Simulation summary

tetragonal PbTiO3 (space group P4mm) (+0.8% biaxial strain in the (001) plane) was studied in DFT-PBE (remark: doubtful: it relaxed to a cell whose proportions differ from the given one's by over 8%; without LO-TO splitting), where its top optical phonon equals 757 cm⁻¹. As measured, unstrained PbTiO3 (tetragonal, P4mm) has a highest zone-centre phonon of 794 cm⁻¹ (single crystal, A1(LO3) mode, Raman).
Cu3AsP2Cl2 (space group Fmm2) was studied in DFT-PBE, where its volume equals 20.8 Å³ per atom.
Na3OCl (space group Pm-3m) (-1% biaxial strain in the (001) plane) was studied in DFT (LDA), where its volume equals 16.6 Å³ per atom. Experiment gives unstrained Na3OCl (Pm-3m) a volume of 18.18 Å³/atom (diffraction).
Within PBEsol0, Au8O3S (space group P-42m) is found to have a computed band gap of 2.33 eV.
RbOs2O6 (space group Fd-3m) was studied in DFT-PBE, where its density of states within about 0.4 eV of the Fermi level equals 0.585 states/eV per atom.
La3YSc4O12 (lanthanum yttrium scandium oxide) (space group Im-3m) was studied in DFT-PBEsol, where its hole mass (harmonic mean over directions) equals 0.700 m_e.
Within GLLB-SC, CdZn3S4 (space group P3m1) is found to have a hole mass (harmonic mean over directions) of 0.570 m_e.
Within LAK, TaNbO4 (tantalum niobium oxide) (space group Cmmm) (remark: doubtful: it includes the strain energy of another functional's geometry) is found to have an energy of formation of -2.88 eV per atom.
Within DFT-PBE, HfZrTi2N2 (hafnium zirconium titanium nitride) (space group P21) is found to have a density of states within about 0.4 eV of the Fermi level of 0.524 states/eV per atom.
CoF3 (cobalt fluoride) (space group Pm-3m) was studied in DFT-PBE, where its energy of formation equals -1.69 eV per atom. In experiments on CoF3 (R-3c), the formation enthalpy is -187 kcal/mol, or -2.03 eV/atom (single crystal, 298 K).
Ga2AsBi (space group P-4m2) (at 1.5 GPa) was studied in PET-OMat-S (machine-learned potential), where its volume equals 22.6 Å³ per atom.
Cu2O (space group Pn-3m) was studied in DFT-r2SCAN, where its mean electron mass equals 0.92 electron masses. In experiments on Cu2O (Pn-3m), the electron mass is 1 m_e (cuprite, single crystal, 1.2 K, magneto-absorption up to 32 T with exciton level fit).
LaTiSO6 (space group P312) was studied in MACE-MPA-0 (machine-learned potential), where its bulk modulus equals 150 GPa.
Within DFT-r2SCAN, Ga2NAs (space group Cm) is found to have a density of states within about 0.4 eV of the Fermi level of 0.042 states/eV per atom.
intermetallic Mn3CuAu2Sn2 (space group Amm2) (+2% uniaxial deformation along [100], cell otherwise fixed) was studied in DFT-PBE, where its mean distance to the nearest neighbour equals 2.823 Å, its shortest distance from Au to its first shell of neighbours equals 2.821 Å and its longest distance from Au to its first shell of neighbours equals 3.095 Å.
Within DFT-PBEsol, La2YTaO7 (lanthanum yttrium tantalum oxide) (space group Cmmm) (at 7.5 GPa) is found to have a longest distance from Y to its first shell of neighbours of 2.520 Å and a change in volume of -4.830 %.
Within DFT (LDA), a free-standing 2D crystal of ZnGe2O3 is found to have an electron affinity of 2.80 eV.
Within MACE-MPA-0 (machine-learned potential), TlGaPAs (space group Pmm2) (-1.5% (001) biaxial strain) is found to have a volume of 25.3 Å³ per atom.
Within MACE-MPA-0 (machine-learned potential), CuCoS2 (copper cobalt sulfide) (space group R-3m) is found to have a shear modulus (Hill average) of 34.02 GPa, a Young's modulus (Hill average) of 89.52 GPa, an elastic constant C11 of 101.7 GPa, an elastic constant C12 of 38.09 GPa, an elastic constant C13 of 61.32 GPa and an elastic constant C33 of 306.2 GPa.
Within DFT-PBE, Pb2Ge2C (space group Cm) (remark: doubtful: the result may have an error that comes from the set-up or the analysis) is found to have a mean distance from the Pb site to its first shell of neighbours of 2.933 Å.
SnPbGe2 (tin lead germanide) (space group R3m) was studied in DFT-PBE, where its volume equals 31.7 Å³ per atom.
Within GW (G₀W₀@PBE), zinc blende BN (at 6 GPa) (remark: doubtful: the pseudopotential, basis or grid may have caused an error) is found to have a computed band gap of 6.04 eV. As measured, BN (cubic, F-43m) at ambient pressure has a band gap of 6.0 eV.
Co3PtGeSi3 (space group R3) (+2.4% (0001) biaxial strain) was studied in PET-MAD-S 1.6 (machine-learned potential), where its energy relative to the unstrained cell equals 9.477 meV/atom and its mean in-plane stress, positive in tension equals 4.989 GPa.
ZB GaAs (at 3 GPa) was studied in DFT (LDA), where its mean electron mass equals 0.02 electron masses. In experiments on GaAs (zincblende, F-43m) at ambient pressure, the electron mass is 0.07 m_e.